Computed values

r²SCAN gives LiNCO (R3m) (remark: doubtful) a hole mass (harmonic mean over directions) of 2.022 m_e.
PBEsol gives RbFeO6I (No. 149) (under 20 GPa) (remark: doubtful: it relaxed to a cell whose proportions differ from the given one's by over 8%) a hole mass (harmonic mean over directions) of 1.384 m_e and a largest spin moment on one atom of 1.629 μB.
r2SCAN+rVV10 gives C6Al2Cl10N2S4 (No. 2) (remark: doubtful) a hole mass (harmonic mean over directions) of 2.869 m_e.
r2SCAN+rVV10 predicts that orthorhombic germanium monosulfide (No. 62) (+1.8% [100]/[010] shear strain) has a hole mass (harmonic mean over directions) of 1.016 m_e, an energy relative to the unstrained cell of 0.513 meV/atom and a shear stress of 0.435 GPa. As measured, unstrained GeS (orthorhombic layered, Pnma) has a hole mass of 2.44 m_e (along c, 77 K, ARPES).
rev-vdW-DF2 gives SiI3At (No. 31) (under 4 GPa) a hole mass (harmonic mean over directions) of 0.656 m_e.
r2SCAN+SOC predicts that Na2ThAs2 (sodium thorium arsenide) (No. 164) (remark: doubtful) has a hole mass (harmonic mean over directions) of 0.492 m_e.
optB88-vdW gives C6H4BrNO3 (No. 14) a hole mass (harmonic mean over directions) of 1.719 m_e.
r²SCAN predicts that ordered Ti0.5Zr0.5O2 (No. 12) (ε_[001] = -1.5%, uniaxial) has a hole mass (harmonic mean over directions) of 2.981 m_e, a median energy of the optical transitions of 7.376 eV, an energy relative to the unstrained cell of 1.774 meV/atom and a uniaxial stress, positive in tension of -2.632 GPa.
PBEsol predicts that InB4N5 (No. 44) has a hole mass (harmonic mean over directions) of 1.009 m_e and a median energy of the optical transitions of 9.681 eV.
r²SCAN gives Ga2STe2 (No. 44) a hole mass (harmonic mean over directions) of 0.446 m_e.
r2SCAN+rVV10 gives C9Fe3O9Te2 (P-1) (at 1.5 GPa) (remark: doubtful) a hole mass (harmonic mean over directions) of 5.059 m_e.
r²SCAN predicts that Ga3AlN4 (Cm) has a hole mass (harmonic mean over directions) of 0.517 m_e.
PBEsol gives Cd2Be3Se5 (I-4m2) a hole mass (harmonic mean over directions) of 0.316 m_e.
r2SCAN+D3(BJ) predicts that Sn4H6Cl10Ge4 (P-1) (remark: doubtful) has a hole mass (harmonic mean over directions) of 4.114 m_e.
PBEsol predicts that 3R-YCuO2 (under biaxial strain of +2% in the (0001) plane) has a hole mass (harmonic mean over directions) of 1.612 m_e, an energy relative to the unstrained cell of 6.416 meV/atom and a mean in-plane stress, positive in tension of 3.719 GPa.
TM predicts that C10H8I2N2Pt (No. 15) (under 4 GPa) (remark: doubtful) has a hole mass (harmonic mean over directions) of 2.258 m_e.
r2SCAN+D3(BJ)-ATM gives C10H6S2 (No. 2) (cell parameters taken from C10H6Se2) (remark: doubtful) a hole mass (harmonic mean over directions) of 3.506 m_e.
AM05 gives CaCdPH (No. 166) (cell parameters taken from CaZnPH) (remark: doubtful: the gap is so narrow that the bands may be inverted) a hole mass (harmonic mean over directions) of 0.230 m_e.
PBEsol predicts that BaSbAsO6 (No. 149) (remark: doubtful) has a hole mass (harmonic mean over directions) of 3.301 m_e.
rVV10 predicts that C2N2Se3 (No. 62) has a hole mass (harmonic mean over directions) of 1.142 m_e.
PBEsol gives BaSr2Ti3O9 (barium strontium titanium oxide) (No. 164) (ε_[11-20] = +2.4%, uniaxial) (remark: doubtful: the result may have an error that comes from the set-up or the analysis) a hole mass (harmonic mean over directions) of 1.178 m_e.
r²SCAN gives fergusonite LaNbO4 (C2/c) (+0.75% shear strain between [100] and [010]) (remark: doubtful) a hole mass (harmonic mean over directions) of 1.850 m_e.
rVV10 gives C6H10Cl4N4Pt (P-1) (remark: doubtful) a hole mass (harmonic mean over directions) of 4.788 m_e.
LDA predicts that ilmenite-type zinc metatitanate (ε_[0001] = -0.5%, uniaxial) (remark: doubtful) has a hole mass (harmonic mean over directions) of 1.412 m_e.
SCAN predicts that CsPF4 (No. 5) (remark: doubtful) has a hole mass (harmonic mean over directions) of 5.426 m_e.
rVV10 gives C4H6N4O3Te2 (No. 2) a hole mass (harmonic mean over directions) of 2.921 m_e.
PBEsol gives MgB2GeN4 (No. 121) a hole mass (harmonic mean over directions) of 0.675 m_e.
PBEsol+SOC predicts that Ga3Al3P4As2 (No. 156) has a hole mass (harmonic mean over directions) of 0.254 m_e, a shear modulus (Hill average) of 46.37 GPa, a Young's modulus (Hill average) of 116.7 GPa, an elastic constant C11 of 150.6 GPa and an elastic constant C12 of 49.51 GPa.
r²SCAN predicts that CsRbSrH4 (Cmcm) has a hole mass (harmonic mean over directions) of 1.450 m_e, a shear modulus (Hill average) of 10.36 GPa, a Young's modulus (Hill average) of 25.56 GPa, a Poisson's ratio (Hill average) of 0.234 and a longitudinal speed of sound in a polycrystal of 3.199 km/s.
mBJ predicts that MgB4 (magnesium tetraboride) (No. 62) has a hole mass (harmonic mean over directions) of 0.290 m_e.
HSE06 predicts that K2AcBiS4 (P2/m) (remark: doubtful) has a hole mass (harmonic mean over directions) of 1.112 m_e.
WC gives In2ScAlO6 (indium scandium aluminum oxide) (No. 12) a hole mass (harmonic mean over directions) of 1.289 m_e.